Computed values

rock-salt scandium nitride [Fm-3m] by TPSS → volume 11.5 Å³ per atom [lab value: volume 10.94 Å³/atom (diffraction)]
Si7C [P3m1], +1.6% uniaxial strain along [11-20] by PBE → computed band gap 0.00 eV